Calculated properties

formula  symmetry  method  calculated band gap [eV]  experiment
Zn2CoTeO6  C2/c  HSE06 hybrid DFT  2.3  -
CrCu7  Fm-3m  r2SCAN meta-GGA  0.0  -
Y2Ge2O7  P-1  HSE06 hybrid DFT  5.4  -
Bi3InMo2O12  C2/c  HSE06 hybrid DFT  4.0  -
LaYIrO6  P-31c  HSE06 hybrid DFT  1.8  -
Na2GaMoF8  Cmmm  HSE06 hybrid DFT  3.6  -
Na2InVF6  P1  r2SCAN+U  1.7  -
MnRhAsO6  P-31c  HSE06 hybrid DFT  0.0  -
SrNi2P2  I4/mmm  HSE06 hybrid DFT  0.0  SrNi2P2 (Immm): band gap = 0 eV (a metal, no gap)
fergusonite yttrium niobate  -  GW (G₀W₀@r2SCAN)  5.8  optical gap = 4.3 eV (luminescence excitation spectrum)
La2MgMnO6  R-3  r2SCAN+U  2.9  -
Na3Ca2RhO6  C2/m  HSE06 hybrid DFT  1.8  -